Calculated properties

Crystal, Symmetry, Case, Method, IP [eV], experimental value
CdIn4I6 (cadmium indium iodide), P4/mnc, (101) surface, r2SCAN meta-GGA, 5.62, -
Ag2ZnIn2S5, C2221, (011) surface, r2SCAN meta-GGA, 6.06, -
Ca2NbO4, Pbam, (101) surface, r2SCAN meta-GGA, 2.19, -
InNb3O9 (indium niobium oxide), P2_1, (10-2) surface, r2SCAN meta-GGA, 7.29, -
(100)-oriented tetragonal strontium titanate surface, I4/mcm, -, r2SCAN+U, 6.47, "SrTiO3 (cubic perovskite, Pm-3m): ionisation energy = 7.5 eV ((001) face, photoelectron spectroscopy)"
(001)-oriented MnBrF surface, Pmmn, -, r2SCAN meta-GGA, 6.91, -
(2-1-12)-oriented LaGaTeO6 surface, P312, -, r2SCAN meta-GGA, 6.89, -
InNbO4 (indium niobate), P2/c, (010) surface, r2SCAN meta-GGA, 7.31, -